[DFT-PBE] UN (Fm-3m): spin moment per U atom = 1.04 μB; vs experimental value: ordered moment 0.75 μB (rocksalt, for U, neutron diffraction)
[optB86b-vdW] UAs₂ (P4/nmm): spin moment per U atom = 1.46 μB; vs experimental value: ordered moment 1.61 μB (for U, neutron diffraction)